| compound | symmetry | functional | bulk modulus [GPa] | expt. |
|---|---|---|---|---|
| face-centered cubic Ir | - | revPBE | 338 | bulk modulus 355 GPa |
| Mn<sub>2</sub>SiO<sub>4</sub> | Pnma | SCAN | 132 | bulk modulus 129 GPa |
| rock-salt LaTe | Fm-3m | B3LYP | 53 | bulk modulus 60.6 GPa |
| CsCl-type TmZn | - | SCAN | 73 | bulk modulus 70.7 GPa (300 K) |
| CsCl-type LaAg | Pm-3m | vdW-DF2 | 45 | bulk modulus 48.9 GPa (270 K, from measured elastic constants) |
| rutile FeF<sub>2</sub> | - | vdW-DF3-opt2 | 104 | bulk modulus 99.6 GPa (rutile, isothermal, ultrasonic) |
| Ta2AlC MAX phase | P63/mmc | PET-OMat, Reuss's bound at 300 K, on a structure that the potential relaxed and DFT didn't | 184 | bulk modulus 251 GPa (MAX phase) |
| GdPdBi | F-43m | rVV10 | 74 | - |
| pyrite-type NiS2 | Pa-3 | r2SCAN | 94 | bulk modulus 109 GPa (vaesite, linear P-V fit to 4 GPa, static compression) |
| CaZn<sub>2</sub> | Imma | r2SCAN, Reuss's bound at 300 K | 46 | - |
| CoCO3 | R-3c | rev-vdW-DF2 | 127 | bulk modulus 125 GPa |
| chalcopyrite CuGaS2 | I-42d | r2SCAN+D3, under hydrostatic pressure | 90 | bulk modulus 96 GPa (gallite, isothermal, static compression) |
| Mn<sub>3</sub>Sn | P6<sub>3</sub>/mmc | vdW-DF3-opt2 | 128 | bulk modulus 64.5 GPa (hexagonal kagome, antiferromagnetic, single crystal, 300 K, resonant ultrasound spectroscopy) |
| hexagonal La<sub>2</sub>O<sub>3</sub> | P-3m1 | r2SCAN+D4 | 124 | bulk modulus 102 GPa (powder, high-pressure X-ray diffraction) |
| skutterudite CeOs<sub>4</sub>P<sub>12</sub> | - | r2SCAN | 189 | bulk modulus 150 GPa (filled skutterudite, LaFe4P12 type, x-ray diffraction) |
| fcc Cu | - | optB86b-vdW | 151 | bulk modulus 137 GPa (300 K) |